Simulation summary

With PBEsol, we obtain for ScInO₃ (No. 161) an atomic volume of 12.1 Å³ per atom. With r2SCAN, we obtain for Sr₅Ge₃H (No. 140) (remark: doubtful) a DOS within ~0.4 eV of E_F of 0.470 states/eV per atom. Calculations on epsilon-Ag3Sn (Pmmn) (-1.6% biaxial strain in the (001) plane) with PET-OMAD-S (machine-learned potential) yield an atomic volume of 17.9 Å³ per atom. As measured, unstrained Ag3Sn (Pmmn) has a volume of 18.49 Å³/atom (diffraction). With PBE+D3(BJ), we obtain for Pb₄C₃Ge (No. 38) a calculated bandgap energy of 0.00 eV. Calculations on TaV₂ Laves phase (No. 227) (biaxially strained by +3.6% in the (001) plane, cell otherwise fixed) with PBE yield a DOS within ~0.2 eV of E_F of 1.420 states/eV per atom, an energy relative to the unstrained structure of 46.88 meV/atom and a mean in-plane stress σ_∥ (positive = tensile) of 12.75 GPa. Calculations on SnZrO3 (Pm-3m) (started as Pm-3m) with SevenNet-l3i5 (machine-learned potential) yield an atomic volume of 14.8 Å³ per atom. Calculations on Ga₄AlSb₅ (No. 119) with PBE yield a second-order elastic constant C44 of 36.02 GPa, a Poisson's ratio from the Hill-averaged bulk and shear moduli of 0.237, an empirical Vickers hardness estimate of 4.360 GPa, a polycrystalline longitudinal sound velocity of 4.070 km/s, a polycrystalline shear wave velocity of 2.390 km/s and a Debye characteristic temperature from elastic data of 253.7 K. With PBE, we obtain for Mn₃Ni₆InGa₂ (No. 164) (+2.4% (0001) biaxial strain) a DOS within ~0.4 eV of E_F of 0.695 states/eV per atom, a spin polarisation of the electronic states near the Fermi level of -29.34 %, a maximum spin magnetic moment on a single atom of 3.422 μB, an energy relative to the unstrained structure of 13.02 meV/atom and a mean in-plane stress σ_∥ (positive = tensile) of 6.607 GPa. Calculations on HfMoTiN₃ (No. 44) (+2% (001) biaxial strain) with PET-MAD-S 1.6 (machine-learned potential) yield an atomic volume of 10.7 Å³ per atom. With PBE, we obtain for Ge₃Si₃N₈ (No. 146) a frequency of the lowest Γ-point optical mode (negative values denote imaginary frequencies) of 172.0 cm-1, a mean clamped-ion dielectric constant of 5.186, a directionally averaged long-wavelength refractive index of 2.277 and a birefringence n_∥ − n_⊥ relative to the optic axis of 0.012. Calculations on MoSSe (No. 186) with LDA yield a ΔE_f of -0.91 eV atom⁻¹. With WC, we obtain for YFe₂ (No. 194) (FM state) a DOS within ~0.4 eV of E_F of 1.079 states/eV per atom, a spin polarisation of the electronic states near the Fermi level of -14.91 % and a maximum spin magnetic moment on a single atom of 1.697 μB. Experiment gives YFe2 (cubic, Fd-3m) an ordered moment of 1.77 μB (for Fe, from net magnetization and neutron Y moment). Calculations on Cs2Sn4Cl5Br5 (Cm) with PBE yield a ΔE_f of -1.25 eV atom⁻¹. With PBE, we obtain for h-BN (P63/mmc) (remark: doubtful) a directional harmonic mean hole mass ⟨1/m_h*⟩⁻¹ of 0.950 mₑ. With PBEsol, we obtain for VMoN2 (P63/mmc) (P-3m1 order with 25% unlike pairs) a DOS within ~0.4 eV of E_F of 0.425 states/eV per atom and an energy relative to the P3m1 ordering with 12% unlike pairs of 7.579 meV/atom. With r2SCAN, we obtain for MoNi3 (Pmmn) (on the lattice of NbNi3) a calculated bandgap energy of 0.00 eV.